HSE06@PBE predicts that Cs4CdPb3Br12 in Im-3m (+2.4% biaxial strain in the (001) plane, other dimensions held) has a calculated band-gap energy of 2.25 eV.

DFT (PBEsol) gives Bi2GaInS6 in P-6m2 (-1.5% uniaxial strain along [0001]) an average lateral strain of 0.590 %.

GFN1-xTB (tight binding) predicts that HfSi₅N₈ in Pm (+3.6% biaxial strain in (001), no Poisson relaxation) has a calculated band-gap energy of 1.72 eV.

DFT (PBEsol) gives BaCo₂Bi₂O in P4/mmm ((001) in-plane biaxial strain of -2.25%) a calculated band-gap energy of 0.00 eV.

In experiments on Ge (Fd-3m), the bulk modulus is 77.2 GPa. DFT (PBE) predicts that diamond-cubic germanium has a bulk modulus K of 54 GPa.

Measurements on unstrained InBi (P4/nmm) find a volume of 29.88 Å³/atom (diffraction). PET-OMat-S (machine-learned potential) gives zinc-blende indium bismuthide ((110) in-plane biaxial strain of +3%) a V/N of 42.0 Å³ per atom.

As measured, Sb2Se3 (Pnma) has a volume of 27.09 Å³/atom (diffraction). DFT-LDA predicts that rhombohedral antimony selenide has a V/N of 25.6 Å³ per atom.

AM05 gives Nb₂AsP in Imm2 a formation enthalpy of -0.90 eV per atom.